Simulation summary

[HSE06@PBE] Sn3SiGe2N8 in Pm: calculated Eg = 2.16 eV
[PBE] (110) TaRuNiAl surface in P4mm, 10.7 Å film: calculated Eg = 0.00 eV
[r2SCAN] (110) PtAgCuZn surface in Pmm2, 11.2 Å film: calculated Eg = 0.00 eV
[PBE] InGa5P3As3 in P31m, (10-10) surface, 12.0 Å film: calculated Eg = 1.27 eV
[PBE] (100) TaMnSi4 surface in C2/m, 3.9 Å film: calculated Eg = 0.00 eV
[HSE06@PBE] In3Se2S, isolated sheet: calculated Eg = 2.56 eV
[HSE06] ZrSnGeSiO8 in Imm2: calculated Eg = 3.80 eV
[PBE+D3(BJ)] Zn2SnSiN4 in Pc: calculated Eg = 1.63 eV
[r2SCAN] (010) Sc3InAlN5 surface in Cm, 6.7 Å film: calculated Eg = 2.05 eV
[BLYP+D3(BJ)] (010) Ga3As2Sb surface in Imm2, 18.5 Å film: calculated Eg = 0.48 eV
[vdW-DF-C09] MgPbCSe in R3m, (11-20) surface, 5.9 Å film (remark: doubtful: the cells may differ in a second way, such as a distortion that only some of them made, so their differences needn't come from the stated change): calculated Eg = 0.48 eV
[HSE06] Sb2O2BrI in P4mm, isolated sheet, 1 layer: calculated Eg = 1.93 eV
[PBE] (11-20) CuPt-ordered GaP0.5As0.5 surface, 5.9 Å film: calculated Eg = 0.44 eV [measured: bulk GaP0.5As0.5 (alloy, F-43m): band gap 2.0 eV (300 K)]
[PBE] β-Mg2P2O7: calculated Eg = 5.51 eV
[PBE] (110) LiAg2Cd surface in Fm-3m, 6.9 Å film: calculated Eg = 0.00 eV
[PBE] InGaS3 in R32: calculated Eg = 0.16 eV [measured: InGaS3 (P61): band gap 2.73 eV (imaging spectroscopic ellipsometry)]
[PBE0@PBE] (11-20) ordered ZnS0.5Se0.5 surface in R3m, 7.8 Å film: calculated Eg = 3.98 eV
[PBE] HfNb2TiO8 in Pmmm: calculated Eg = 0.00 eV
[PBE] (11-20) AgIn surface in P-6m2, 4.9 Å film: calculated Eg = 0.00 eV
[SCAN] beta-tridymite SiO2: calculated Eg = 5.92 eV [measured: SiO2 (amorphous, fused silica): band gap 9.0 eV (298 K)]
[LDA] (110) cubic KBH4 surface in F-43m, 9.5 Å film: calculated Eg = 5.38 eV
[HSE06@PBE] zinc-blende InP in F-43m, (110) surface, 8.3 Å film: calculated Eg = 1.93 eV [measured: bulk InP (F-43m): band gap 1.3 eV (300 K)]
[PBEsol] Sn2Sb2Te5 in Cm, (010) surface, 9.3 Å film: calculated Eg = 0.00 eV
[HSE06@PBE] Zr2SnSiO8 in I-4m2: calculated Eg = 5.19 eV